DFT-r2SCAN gives CaCu2O3 (Pmmn) a unit-cell parameter a of 4.074 Å, a lattice parameter b of 10.12 Å, a c lattice constant of 3.549 Å, a volumetric mass density of 4.885 g cm⁻³, an average nearest-neighbour interatomic distance of 1.926 Å and an avg. distance from Ca to its 6 NNs of 2.374 Å. In experiments on it, a = 9.949 Å (orthorhombic buckled two-leg ladder, 10 K, Pmmn setting, neutron powder diffraction, on the paper's own axes).